- rhombohedral CsAuF6 (R-3m): HSE06 (remark: without LO-TO splitting) top optical phonon 641 cm⁻¹ [measured: CsAuF6 (R-3): highest zone-centre phonon 640 cm⁻¹ (powder, infrared absorption)]
- hexagonal CuYGe (P63mc): PET-OMAD-S (machine-learned potential) elastic constant C44 69.29 GPa, Poisson's ratio (Hill average) 0.247, longitudinal speed of sound in a polycrystal 4.889 km/s, transverse speed of sound in a polycrystal 2.834 km/s, elastic Debye temperature 355.4 K
- Sc2Se3 (C2/c): r2SCAN lowest optical phonon at the zone centre (negative if imaginary) 66.61 cm⁻¹, mean lattice thermal conductivity at 300 K 4.035 W/(m K), mean lattice thermal conductivity at 300 K with a single isotope of each element 4.123 W/(m K)
- orthorhombic AgCu2AsS4 (Pmn21): r2SCAN energy of formation -0.3 eV per atom
- NaYLuF7 (Amm2): PBEsol (remark: without LO-TO splitting) top optical phonon 523 cm⁻¹
- orthorhombic GaAl2NP2 (Imm2), at a pressure of 1.5 GPa: r2SCAN0 computed smallest direct gap 2.308 eV
- MgHg4S4Se (R3m), +1.6% biaxial strain in the (0001) plane: r2SCAN strain normal to the (0001) plane -1.486 %
- tetragonal MgTa2O6 (P42/mnm), -1.5% isotropic strain within the (001) plane: RS-DDH computed smallest direct gap 5.087 eV [measured: MgTa2O6 (P42/mnm): optical gap 4.28 eV (at an unstated temperature, from the absorption edge in transmission, on a single crystal)]
- orthorhombic Al3P2As (Imm2): PBEsol+D3(BJ) hole mass (harmonic mean over directions) 0.341 m_e
- rhombohedral ZnIn2SnO6 (R3): PBEsol+D3 hole mass (harmonic mean over directions) 1.983 m_e, shear modulus (Hill average) 61.17 GPa, Young's modulus (Hill average) 162.9 GPa, elastic constant C11 283.3 GPa, elastic constant C12 148.8 GPa
- tetragonal Au2CdZn (P4/mmm): HSE06 lowest optical phonon at the zone centre (negative if imaginary) 57.48 cm⁻¹
- rhombohedral LaIrH6 (R-3m): PBEsol bulk modulus 75 GPa
- Ba2InO3F (P4/nmm): SevenNet-0 (machine-learned potential) volume 18 Å³ per atom
- cubic MgNbIrNi (F-43m): SevenNet-l3i5 (machine-learned potential) volume 15 Å³ per atom
- Mg2LiInS4 (I-42m): r2SCAN+D4 computed band gap 3.3 eV
- trigonal Ti6O (P-31m), +2% isotropic strain within the (11-20) plane: r2SCAN strain normal to the (11-20) plane -1.712 %